Computed values

Task: estimate the PET-OMat-S (machine-learned potential) result for VTiSi$_{4}$ (space group Amm2).
Answer: cell volume per atom 13.7 Å3/atom

Q: What does r2SCAN give for MgZnS$_{2}$ (space group Cm)?
A: The electron effective mass is 0.24 m_e.

Measurements on Cu2O (Pn-3m) at ambient pressure find a band gap of 2.17 eV (0 K).
Q: What does GW (G0W0@PBE) give for cuprite copper(I) oxide (under 4 GPa)?
A: The theoretical direct band gap is 1.198 eV.

Task: estimate the revTPSS result for rhombohedral antimony (space group R$\bar{3}$m) (remark: doubtful).
Answer: electronic density of states near the Fermi level (within about 0.4 eV) 0.166 states/eV per atom

When InN (F-43m) is measured, the highest zone-centre phonon is 457 cm⁻¹ (film, Raman scattering).
Q: What does GFN1-xTB (tight binding) give for rock-salt indium nitride (remark: without LO-TO splitting)?
A: The highest-frequency Γ mode without LO–TO splitting is 257 cm-1.

Task: estimate the PBE+D3(BJ) result for PbZnNCl (space group P3m1) (remark: without LO-TO splitting).
Answer: highest-frequency Γ mode without LO–TO splitting 703 cm-1

Q: What does PBEsol give for Sn$_{2}$SbI (space group P$\bar{6}$m2) (remark: doubtful: differences from other cells or methods may come from unequal k-meshes, smearings or other settings)?
A: The elastic constant C$_{44}$ is 22.98 GPa.

Q: What does SevenNet-0 (machine-learned potential) give for Mg$_{2}$ScPO$_{2}$ (space group I4/mmm)?
A: The cell volume per atom is 14.0 Å3/atom.

Task: estimate the optB88-vdW result for BaNiSe$_{2}$ (space group R$\bar{3}$m) (under biaxial strain of +2% in the (0001) plane).
Answer: net spin moment 0.00 μB/atom

Task: estimate the PBE result for Hf$_{3}$CN$_{2}$ (space group P$\bar{3}$m1).
Answer: electronic density of states near the Fermi level (within about 0.2 eV) 0.259 states/eV per atom

Q: What does LDA give for PdNiGeSi (space group Pm)?
A: The average distance from the Pd site to its 10 nearest neighbors is 2.626 angstrom.

Q: What does PBE give for Ta$_{2}$NbCo$_{9}$ (space group P4/mmm) (under 10 GPa)?
A: The cell volume per atom is 11.5 Å3/atom.

As measured, Nd2Ni5B4 (C2/m) has a = 9.783, b = 5.097 Å (diffraction, on the paper's own axes).
Q: What does PBE give for Nd$_{2}$Ni$_{5}$B$_{4}$ (space group C2/m)?
A: The lattice constant a is 9.791 angstrom, the lattice constant b is 5.100 angstrom, the lattice parameter c is 6.776 angstrom and the angle β between the conventional lattice vectors a and c is 125.8 degrees.

Task: estimate the GFN1-xTB (tight binding) result for MoSeS (molybdenum sulfide selenide) (space group C2/m) (under biaxial strain of -2% in the (100) plane) (remark: doubtful: it relaxed to a cell whose proportions differ from the given one's by over 8%).
Answer: total energy per atom referenced to zero strain 8.291 meV atom⁻¹ and mean in-plane stress σ$_{∥}$ (positive = tensile) -3.608 GPa

Q: What does PBE give for CoAl (cobalt aluminide) (space group R$\bar{3}$m) (spins antiparallel between neighbouring (0001) planes)?
A: The electronic density of states near the Fermi level (within about 0.4 eV) is 0.862 states/eV per atom and the max. atomic spin moment m$_{s}$ is 0.743 μ_B.

Q: What does PBEsol give for Ru$_{3}$Ni$_{5}$Ge$_{2}$Si$_{2}$ (space group P3m1) (under biaxial strain of +1.6% in the (0001) plane)?
A: The electronic density of states near the Fermi level (within about 0.4 eV) is 0.640 states/eV per atom, the total energy per atom referenced to zero strain is 7.885 meV atom⁻¹ and the mean in-plane stress σ$_{∥}$ (positive = tensile) is 6.602 GPa.

Q: What does PBEsol give for BiGaO$_{3}$ (space group C2/m)?
A: The reciprocal of the direction-averaged inverse hole effective mass is 1.845 m_e.

Q: What does PBE give for Pb$_{3}$Zr$_{2}$HfO$_{9}$ (space group Amm2)?
A: The cell volume per atom is 14.9 Å3/atom.

Task: estimate the r2SCAN result for W$_{3}$Ge$_{2}$Si$_{4}$ (space group Cm) (under biaxial strain of +2.25% in the (100) plane).
Answer: total energy per atom referenced to zero strain 22.38 meV atom⁻¹ and mean in-plane stress σ$_{∥}$ (positive = tensile) 11.02 GPa

Task: estimate the LDA result for tetradymite-type Sb$_{2}$SeTe$_{2}$ (uniaxial [11$\bar{2}$0] strain of +1.5%).
Answer: total energy per atom referenced to zero strain 1.234 meV atom⁻¹ and applied uniaxial stress (σ > 0 for tension) 0.917 GPa

Task: estimate the PBEsol result for Ru$_{3}$Co (space group Immm).
Answer: electronic density of states near the Fermi level (within about 0.2 eV) 1.379 states/eV per atom, average electron speed at the Fermi level 2.793 10⁵ m/s, spin polarization P close to the Fermi level -21.34 % and max. atomic spin moment m$_{s}$ 0.927 μ_B

Task: estimate the r²SCAN+D3(BJ) result for SnCl$_{4}$ (tin(IV) chloride) (space group P$\bar{4}$3m).
Answer: B$_{0}$ 7 GPa

Q: What does PBE give for EuPd$_{2}$Ge$_{2}$ (space group P4/nmm) (under biaxial strain of +0.75% in the (110) plane) (remark: doubtful)?
A: The electronic density of states near the Fermi level (within about 0.2 eV) is 1.088 states/eV per atom and the spin polarization P close to the Fermi level is 55.09 %.

Task: estimate the LDA result for GeBi3SbS7 (space group P3m1) (remark: doubtful: the gap is so narrow that the bands may be inverted).
Answer: electron effective mass 0.20 m_e

Q: What does PBEsol give for Cu$_{2}$NiSn (space group Pmmn) (under biaxial strain of +3% in the (001) plane)?
A: The longest center-to-vertex distance in the Ni coordination polyhedron is 2.720 angstrom and the lattice strain perpendicular to the (001) planes is -3.279 %.

Task: estimate the SCAN result for NbSiC$_{2}$ (space group P3m1) (remark: doubtful: it includes the strain energy of another functional's geometry).
Answer: formation enthalpy -0.04 eV/atom

Q: What does PBE+D3 give for GaAl$_{3}$O$_{6}$ (space group R$\bar{3}$) (remark: doubtful: it includes the strain energy of another functional's geometry)?
A: The total-energy difference E − E(ordered R3) is 4.174 meV atom⁻¹.

Q: What does PBEsol give for Pb2HfTiO6 (space group Pmm2) (-1% biaxial strain in the (100) plane)?
A: The longest center-to-vertex distance in the Pb coordination polyhedron is 2.886 angstrom and the lattice strain perpendicular to the (100) planes is 0.710 %.

Q: What does PBEsol give for Cd$_{5}$STe$_{4}$ (space group R3m) (uniaxial [11$\bar{2}$0] strain of +1.6%)?
A: The total energy per atom referenced to zero strain is 0.919 meV atom⁻¹ and the applied uniaxial stress (σ > 0 for tension) is 0.633 GPa.

Task: estimate the LDA result for GaAlB$_{2}$N$_{4}$ (space group P$\bar{6}$m2).
Answer: theoretical bandgap 1.44 eV

Q: What does PBEsol give for TiMoSi (space group P3m1)?
A: The cell volume per atom is 15.5 Å3/atom.

In the lab, CuNbO3 (C2/m) shows a volume of 13.54 Å³/atom (diffraction).
Task: estimate the r2SCAN result for CuNbO3 (space group R3c).
Answer: cell volume per atom 11.1 Å3/atom